tetragonal vanadium dioxide (VO2) (space group I41/amd) was studied in PBE, where its magnetization M equals 0.33 μ_B/atom.
Within r²SCAN, EuAl2Si2 (space group P-3m1) (+0.5% uniaxial strain along [0001]) is found to have a computed energy band gap of 0.00 eV.
Within r²SCAN, trigonal GeSi2 (space group P-3m1) (+2% biaxial strain parallel to (0001)) is found to have a harmonic mean of the directional hole effective masses of 0.210 m_0, an elastic strain energy of 10.88 meV/atom and an average of the two in-plane principal stresses (tension taken as positive) of 3.997 GPa.
Within LAK, Au3Pd (space group Pmmn) (remark: doubtful: it includes the strain energy of another functional's geometry) is found to have a formation energy from the elements of -0.04 eV/atom. Experiment gives Au3Pd (alloy, Fm-3m) a formation enthalpy of -32 kJ/mol (298 K, direct reaction calorimetry).
monoclinic GeSi (space group C2/c) (pressure: 1 GPa) was studied in PBE, where its computed energy band gap equals 0.54 eV. When Si0.5Ge0.5 (alloy, amorphous) is measured, the optical gap is 1.43 eV (film, hydrogenated a-Si,Ge:H, about 50 at.% Ge, magnetron sputtered, Tauc plot).
Within PBEsol, hexagonal CNa2SSr2 (space group P-6) is found to have a mean atomic volume of 21.5 A^3/atom.
Within PBE, cubic cerium hexaboride (CeB6) (space group Pm-3m) (uniaxially strained by +1% along [111]) is found to have an a-axis lattice constant of 4.122 angstrom, a theoretical density of 4.859 g cm⁻³, an average nearest-neighbour interatomic distance of 1.835 angstrom, a minimum first-shell distance around Ce of 3.016 angstrom, a maximum distance from Ce to its first-shell neighbors of 3.056 angstrom and an average transverse strain of -0.316 %. Measurements on unstrained CeB6 (CaB6 type, Pm-3m) find a density of 4.7538 g/cm³ (single crystal, slightly off-stoichiometric, mean Ce0.99B6 or CeB5.84). Measurements on unstrained CeB6 (cubic, Pm-3m) find a = 4.138 Å.
Within PBE+D3(BJ), orthorhombic antimony (Sb) (space group Cmce) is found to have a D(E) averaged from about 0.4 eV below to about 0.4 eV above E_F of 0.258 states/eV per atom and a maximum zone-centre vibrational frequency of the computational cell of 154.6 cm⁻¹.
orthorhombic GeSiTaV (space group Pmm2) was studied in PBEsol, where its D(E) averaged from about 0.2 eV below to about 0.2 eV above E_F equals 0.497 states/eV per atom.
Within PBEsol, PtPd4CoSi3 (space group Pm) (+6.75% shear strain between [001] and [010]) is found to have a D(E) averaged from about 0.2 eV below to about 0.2 eV above E_F of 0.477 states/eV per atom, an electron spin polarization in an energy window around E_F of -40.10 %, a largest single-site spin moment (m_max) of 0.808 μB, an elastic strain energy of 20.50 meV/atom and a σ_shear of 7.056 GPa.
tetragonal FeMnNi6 (space group P4/mmm) (+2.4% biaxial strain parallel to (001)) was studied in PBE, where its mean atomic volume equals 11.5 A^3/atom.
B2 PdAl (space group Pm-3m) was studied in r²SCAN, where its mean atomic volume equals 14.2 A^3/atom.
CdHgZnS3 (space group P3m1) was studied in PBE, where its formation energy from the elements equals -0.49 eV/atom.
trigonal Cu2InO4Sc (space group P-3m1) was studied in SevenNet-l3i5 (machine-learned potential), where its formation energy from the elements equals -1.76 eV/atom.
SrPbTi2O6 (space group Pmm2) (+1.2% uniaxial strain along [010]) was studied in PBE, where its maximum distance from Ti to its first-shell neighbors equals 2.047 angstrom and its average transverse strain equals -0.812 %.
trigonal Si5Sn (space group P3m1) was studied in PBE+rVV10L (remark: doubtful), where its G_Hill equals 43.76 GPa, its Hill-averaged Young's modulus equals 110.1 GPa, its elastic stiffness coefficient c11 equals 135.1 GPa, its elastic stiffness coefficient c12 equals 49.14 GPa, its elastic stiffness coefficient c13 equals 37.83 GPa and its elastic stiffness coefficient c33 equals 163.9 GPa.